Calculated properties

- GdScS3 (No. 62): LAK atomic volume 22.2 Å³/atom; vs measured: volume = 21.24 Å³/atom (diffraction)
- Cs2SnP2Se6 (No. 14): AM05 atomic volume 34.9 Å³/atom; vs measured: volume = 32.97 Å³/atom (293 K, diffraction)
- trichromium silicide (No. 223): r²SCAN atomic volume 11.4 Å³/atom; vs measured: volume = 11.81 Å³/atom (diffraction)
- B1 sodium bromide: PBE+D3 atomic volume 25.6 Å³/atom; vs measured: volume = 26.65 Å³/atom (305 K, diffraction)
- TlCuSe2 (No. 122): HSE06+D3 atomic volume 24.5 Å³/atom; vs measured: volume = 24.81 Å³/atom (diffraction)
- Ba5In4Te4S7 (No. 44): BLYP atomic volume 35.3 Å³/atom; vs measured: volume = 31.43 Å³/atom (293 K, diffraction)
- calcium tetraborate (No. 14): rVV10 atomic volume 10.0 Å³/atom
- Ca3Cr2Si3O12 (Ia-3d): vdW-DF3-opt2 atomic volume 10.8 Å³/atom; vs measured: volume = 10.79 Å³/atom (diffraction)
- Rb3Nb2AsSe11 (No. 9): HSE06 atomic volume 31.3 Å³/atom; vs measured: volume = 29.12 Å³/atom (diffraction)
- lanthanum oxybromide (No. 129): vdW-DF2 atomic volume 23.7 Å³/atom; vs measured: volume = 21.31 Å³/atom (diffraction)
- Pt2B (No. 194): r²SCAN+rVV10 atomic volume 12.7 Å³/atom
- Ga2SnGeS6 (No. 43): optB88-vdW atomic volume 24.2 Å³/atom; vs measured: volume = 23.79 Å³/atom (298 K, diffraction)
- Cs2CdGe3Se8 (No. 19): HSE06 atomic volume 34.7 Å³/atom; vs measured: volume = 31.10 Å³/atom (293 K, diffraction)
- SrMgSnSe4 (No. 43): PBEsol atomic volume 28.1 Å³/atom; vs measured: volume = 28.47 Å³/atom (293 K, diffraction)
- GdAgGe (No. 189): LAK atomic volume 22.3 Å³/atom; vs measured: volume = 20.92 Å³/atom (diffraction)
- Mg2Pb (Fm-3m): HSE06+D3 atomic volume 25.0 Å³/atom; vs measured: volume = 26.62 Å³/atom (diffraction)
- chromium gallium carbide (No. 194): PBE atomic volume 11.2 Å³/atom
- CsCl-type TiOs: rev-vdW-DF2 atomic volume 14.6 Å³/atom; vs measured: volume = 14.61 Å³/atom (diffraction)
- γ′-tetrairon nitride: r²SCAN atomic volume 10.9 Å³/atom; vs measured: Fe4N (P-43m): volume = 10.89 Å³/atom (diffraction)
- L12 YPt3: PET-OMATPES (a learned potential that was trained on r²SCAN), at its own relaxed structure and not DFT's atomic volume 17.2 Å³/atom; vs measured: volume = 16.84 Å³/atom (diffraction)
- EuGa2Se4 (No. 70): PBEsol atomic volume 25.2 Å³/atom; vs measured: volume = 26.18 Å³/atom (diffraction)
- calcite-type cadmium carbonate: revPBE+D3 atomic volume 11.8 Å³/atom; vs measured: volume = 11.39 Å³/atom (diffraction)
- lanthanum tetraboride (No. 127): rVV10 atomic volume 11.3 Å³/atom; vs measured: volume = 11.21 Å³/atom (diffraction)
- alpha-cadmium arsenide (No. 142): r²SCAN+rVV10 atomic volume 25.5 Å³/atom; vs measured: volume = 25.36 Å³/atom (100 K, diffraction)
- cesium carbonate (No. 14): SCAN atomic volume 20.9 Å³/atom; vs measured: volume = 21.21 Å³/atom (diffraction)
- rutile titanium dioxide (No. 136): BEEF-vdW atomic volume 10.7 Å³/atom; vs measured: volume = 10.41 Å³/atom (diffraction)
- Na2ZnGe2S6 (No. 9): HSEsol atomic volume 22.9 Å³/atom; vs measured: volume = 22.68 Å³/atom (293 K, diffraction)
- Li2SiO3 (Cmc21): optB86b-vdW atomic volume 9.9 Å³/atom; vs measured: volume = 9.83 Å³/atom (298 K, diffraction)
- spinel manganese ferrite (No. 227): PBEsol, at 300 K with vibrations, on the crystal relaxed again in that atomic volume 10.3 Å³/atom; vs measured: volume = 10.96 Å³/atom (diffraction)
- NaSc(SeO3)2 (No. 62): HSE06 atomic volume 14.6 Å³/atom; vs measured: volume = 14.24 Å³/atom (298 K, diffraction)
- GdIr2 (Fd-3m): BLYP atomic volume 19.2 Å³/atom; vs measured: volume = 17.93 Å³/atom (diffraction)
- rubidium iron molybdate (No. 164): RPBE atomic volume 20.4 Å³/atom